Simulation summary

When unstrained WSe2 (P63/mmc) is measured, the smallest direct gap is 1.69 eV (0 K, reflectance of the A exciton). At the HSE06@PBE level, rhombohedral WSe2 (tungsten diselenide) [No. 160] (in the WS2 lattice) shows a computed minimum direct energy gap of 2.160 eV.

Experiment gives Si3N4 (c (cubic), Fd-3m) at ambient pressure a band gap of 4.8 eV. According to GFN1-xTB (tight binding), β-silicon nitride (under 2.5 GPa pressure) has a computed minimum direct energy gap of 5.286 eV.

According to r2SCAN+rVV10, WMo3S6Te2 [Imm2] (+3% biaxial strain in the (010) plane, other dimensions held) (remark: doubtful: the gap is so narrow that the bands may be crossed or inverted) has a computed minimum direct energy gap of 0.402 eV.

According to DFT (PBE), 3R-molybdenum disulfide has a computed minimum direct energy gap of 1.767 eV.

At the LAK level, c-sodium thioantimonate shows a computed minimum direct energy gap of 2.732 eV.

According to r2SCAN+D4, trigonal GaIn3Se4 [No. 156] (+1.2% axial strain in the [1-100] direction) has a computed minimum direct energy gap of 0.658 eV.

At the HSE06@PBE level, monoclinic Al5As5PSb [No. 8] shows a computed minimum direct energy gap of 1.224 eV.

Measurements on WS2 (P63/mmc) find a smallest direct gap of 1.97 eV (roughly, as the A exciton's energy, at an unstated temperature, by spectroscopic ellipsometry, on exfoliated multilayer flakes). At the GLLB-SC level, hexagonal WS2 (tungsten disulfide) [No. 194] ((0001) biaxial strain, ε = +1.6%) shows a computed minimum direct energy gap of 1.922 eV.

According to PW91, In3BN4 [P3m1] has a computed minimum direct energy gap of 0.199 eV.

At the SCAN level, a sheet of GaN shows a computed minimum direct energy gap of 2.804 eV.

According to DFT (PBEsol), monoclinic GaN8ScY6 [No. 10] has a computed minimum direct energy gap of 0.239 eV.

According to DFT (PBEsol), monoclinic Al3InN4 [No. 6] has a computed minimum direct energy gap of 2.073 eV.

According to DFT-LDA, monoclinic HfPtS4 [No. 10] ((100) biaxial strain, ε = -0.75%) has a computed minimum direct energy gap of 0.770 eV.

According to DFT (PBEsol), In2Al2AsSb3 [Pmm2] (-1.6% biaxial strain in the (100) plane) has a computed minimum direct energy gap of 0.423 eV.

In the lab, MgO3Zn2 (alloy, P63mc) shows a band gap of 3.99 eV (film, optical transmission). According to DFT (PBE), trigonal MgO3Zn2 [No. 156] (P3m1-type order, 33% pairs of dissimilar atoms) has a computed minimum direct energy gap of 1.238 eV.

As measured, Ba2BiO6Ta (R-3) has a band gap of 3.2 eV (film, 40 nm, optical absorption). According to DFT (PBEsol), monoclinic Ba2BiO6Ta [No. 12] ((001) biaxial strain, ε = +1%) has a computed minimum direct energy gap of 2.580 eV.

As measured, Al0.5In0.5N (alloy, wurtzite, P63mc) has an optical gap of 2.56 eV (film, sputtered on sapphire, degenerate n-type 10^20-10^21 cm-3, Burstein-Moss shifted). According to DFT (PBE), trigonal AlInN2 [No. 156] has a computed minimum direct energy gap of 0.875 eV.

According to GLLB-SC, monoclinic GeO8Si3 [No. 12] ((010) biaxial strain, ε = -1%) has a computed minimum direct energy gap of 6.692 eV.

At the DFT (PBE) level, cubic HfKLaO6Ti [No. 216] shows a computed minimum direct energy gap of 2.397 eV.

When unstrained InP (F-43m) is measured, the band gap is 1.3 eV (300 K). According to DFT (PBE), zinc-blende indium phosphide [No. 216] (+2% equibiaxial strain in (001), other strain components zero) has a computed minimum direct energy gap of 0.408 eV.

According to PBEsol0, Ge4SSe3 [Pm] (+2% uniaxial strain along [100]) has a computed minimum direct energy gap of 2.244 eV.

At the HSE06@PBE level, monoclinic O4SiSn [No. 14] (under 2 GPa pressure) shows a computed minimum direct energy gap of 4.075 eV.

According to HSE06 hybrid DFT, tetragonal Ca2O6ScV [No. 87] ((001) biaxial strain, ε = +1%) has a computed minimum direct energy gap of 2.868 eV.

At the HSEsol level, rhombohedral Al3In2N5 [No. 166] (in the Sc3In2N5 lattice) shows a computed minimum direct energy gap of 1.861 eV.